First-principles data

1. Hf2VNbN4 in #25: DFT-PBEsol volume 10.4 Å³/atom
2. Ge3N4 in I-43d: optB86b-vdW calculated widest gap near the Fermi level 1.475 eV, calculated gap between filled and empty levels 1.475 eV
3. SiGe in #1, neutral H in an interstitial position (H_{i}), supercell size: 36 atoms: DFT-PBEsol calculated gap between filled and empty levels 0.000 eV
4. gallium monophosphide in #156, Ga-site Ge (Ge_{Ga}), substitution level 1/18: SevenNet-0+D3(BJ) (machine-learned potential) substitution energy 0.65 eV
5. Ta2NbC3 in #164, neutral Nb-on-Ta antisite defect (Nb_{Ta}), supercell size: 24 atoms: DFT-PBE density of states within about 0.4 eV of the Fermi level 0.325 states/eV per atom
6. HfZrO4, (010) film, about 7 Å thick ({100} on the underlying tetragonal axes): DFT-HSE06 electron affinity 1.73 eV
7. Mn3Ge in P63/mmc, (0001) surface, 8.2 Å film: DFT-PBEsol density of states within about 0.2 eV of the Fermi level 1.488 states/eV per atom, spin polarisation near the Fermi level 30.93 %, largest spin moment on one atom 2.089 μB
8. titanium(IV) oxide in #20, O-site F (F_{O}) (site 3 of 3), substitution level 1/24: B3LYP calculated widest gap near the Fermi level 3.960 eV, calculated gap between filled and empty levels 0.740 eV, largest spin moment on one atom 0.239 μB [experiment: undoped TiO2 (anatase, I41/amd): band gap = 3.2 eV]
9. HfSnS2Se2 in #6: PET-OMat-S+D3(BJ) (machine-learned potential) lowest optical phonon at the zone centre (negative if imaginary) 46.86 cm⁻¹
10. YCu2 in #74: DFT-PBEsol density of states within about 0.2 eV of the Fermi level 0.624 states/eV per atom
11. spinel sodium wolframate: DFT-PBEsol calculated band gap 4.98 eV
12. MnFePtCo in #99: DFT-r2SCAN magnetic moment 2.34 μB/atom
13. GeS2 in P42/nmc, sheet, 3 layers: PBE+D3(BJ) electron effective mass 0.24 m_e
14. Li5Sn2 in #166, neutral Li vacancy (V_{Li}) (next to 5 Li and 3 Sn), supercell size: 28 atoms: DFT-r2SCAN mean outward shift of the defect site's first shell of neighbours -0.152 Å, largest shift of a host atom 0.242 Å
15. rock salt lithium iodide, (1 1 0) face, 17.0 Å thick film: r2SCAN+D3(BJ) ionization potential 6.19 eV [experiment: LiI (Fm-3m): ionisation energy = 7.3 eV (photoemission threshold)]
16. orthorhombic PtSi in Pnma, (100) surface, 11.2 Å film: DFT-PBE work function 5.04 eV [experiment: PtSi (Pnma): work function = 4.97 eV]
17. In2AlSb2As in P3m1, (11-20) surface, 8.9 Å film: DFT-PBEsol mean distance to the nearest neighbour 2.650 Å, distance between the film's outermost nuclei 7.646 Å, shortest distance between two atoms 2.620 Å
18. Mg2VBr6 in #162, Mg-site Mn (Mn_{Mg}), substitution level 1/6: vdW-DF-C09 net spin moment of the cell 14 μB, largest spin moment on one atom 4.535 μB
19. In3P2As in #44: DFT-PBE shear modulus (Hill average) 29.62 GPa, Young's modulus (Hill average) 75.70 GPa, Poisson's ratio (Hill average) 0.278, Vickers hardness (empirical estimate) 4.473 GPa, longitudinal speed of sound in a polycrystal 4.440 km/s, transverse speed of sound in a polycrystal 2.463 km/s
20. Ga7AlP6Sb2 in #6: HSEsol calculated widest gap near the Fermi level 0.800 eV, calculated gap between filled and empty levels 0.800 eV
21. MgPb in Pmma: DFT-PBEsol volume 25.2 Å³/atom
22. Cd2AsCl in #156, (11-20) face, 4.4 Å thick film: WC calculated smallest direct gap 2.046 eV
23. tetragonal zirconium trialuminide, (1 0 0) face, 6.0 Å thick film: DFT-PBEsol surface energy 1.89 J/m2
24. In2Ga3As5 in #8, neutral Cu in an interstitial position (Cu_{i}), 30-site supercell, all Δμ = 0 relative to the elemental phases: DFT-PBE (remark: doubtful) formation energy 1.26 eV
25. CdHgTe2 in #160, (11-20) face, 7.1 Å thick film: DFT-HSE06 calculated smallest direct gap 1.661 eV
26. Cu2InAlO4 in #12, (0 1 0) face, 6.1 Å thick film: DFT-PBE electron affinity 4.24 eV
27. W6C5 in C2/m, (010) surface, 13.7 Å film: DFT-PBE density of states within about 0.2 eV of the Fermi level 0.448 states/eV per atom
28. Ta2PdS6 in #12, sheet, thickness 1 layer: WC density of states within about 0.2 eV of the Fermi level 0.159 states/eV per atom
29. Sb2S2BrI in #31, sheet, thickness 1 layer: PET-OMat-S+D3(BJ) (machine-learned potential) cleavage energy 0.46 J/m2
30. SnF4 in I4/mmm, sheet, 3 layers: HSE06@PBE electron affinity 6.82 eV
31. rutile germanium oxide: DFT-PBEsol calculated band gap 1.90 eV [experiment: optical gap = 5.35 eV (rutile, direct-allowed transition)]
32. IrPt4 in #87, (0 0 1) face, 3.9 Å thick film: DFT-PBE calculated band gap 0.00 eV